DFT results

crystal & space group & case & measured & method & remark & result \\
\hline
Al1 Hg4 & Immm & - & - & optB88-vdW & - & electronic density of states near the Fermi level (within about 0.2 eV) 0.300 states/eV per atom \\
Au4 La1 Pd6 Sr1 & Immm & - & - & DFT-PBEsol & - & average volume per atom 19 A^3/atom \\
Heusler ScPd2In & Fm-3m & on the lattice of TiPd2In & - & DFT-HSE06 & - & electronic density of states near the Fermi level (within about 0.2 eV) 0.374 states/eV per atom; mean magnitude of the group velocity on the Fermi surface 8.325 10⁵ m/s \\
La1 O4 P1 & I4$_1$/a & - & La1 O4 P1 (P21/c): highest zone-centre phonon 1092 cm⁻¹ (powder, 295 K, infrared absorption) & DFT-HSE06 & without LO-TO splitting & highest-frequency Γ mode without LO–TO splitting 1027 1/cm \\